[DFT-PBE] GdSc2InO6 (P-3m1): energy of formation = -2.86 eV per atom
[BLYP] hexagonal TiS (P-6m2) (remark: doubtful: it includes the strain energy of another functional's geometry): energy of formation = -1.34 eV per atom [experimental value: TiS (P63/mmc): formation enthalpy -269.8 kJ/mol (thermochemical tables of Kubaschewski et al.)]
[SevenNet-0 (machine-learned potential)] monoclinic PbSiCSn (Cm): energy of formation = 0.51 eV per atom
[vdW-DF-cx] C14 Laves phase CaLi2 (remark: doubtful: it includes the strain energy of another functional's geometry): energy of formation = -0.03 eV per atom [experimental value: formation enthalpy -8.099 kJ/mol (solution calorimetry in liquid Al)]